Simulation summary

- orthorhombic NaBaP$_3$O$_9$ (space group No. 19): HSE06 calculated band gap 7.38 eV
- perovskite samarium scandate: AM05 (remark: 4f levels left out) calculated band gap 4.44 eV [experimental value: SmScO3 (Pnma): band gap 5.55 eV (film, ellipsometry)]
- natrotantite (Na$_2$Ta$_4$O$_{11}$): B3LYP calculated E$_g$^dir 5.40 eV [experimental value: smallest direct gap 4.5 eV (powder, UV-vis diffuse reflectance)]
- MgFe2O4 (space group Imma): optB86b-vdW (remark: without LO-TO splitting) maximum zone-center phonon frequency (no LO-TO splitting) 620 cm^-1